Compound; Symmetry; experiment; Functional; Remark; Result
chalcopyrite ZnSiP2; I-42d; -; LDA; -; V/N 18 Å³/atom
cubic SnTe; -; volume = 31.55 Å³/atom (diffraction); vdW-DF3-opt2; -; V/N 32 Å³/atom
rock-salt SrSe; Fm-3m; zone-centre TO phonon = 141 cm⁻¹; r²SCAN+rVV10; without LO-TO splitting; ω_max(Γ) 140 cm-1
ZrIr; Pm-3m; -; r²SCAN+rVV10; -; Ir spin moment 0.00 μ_B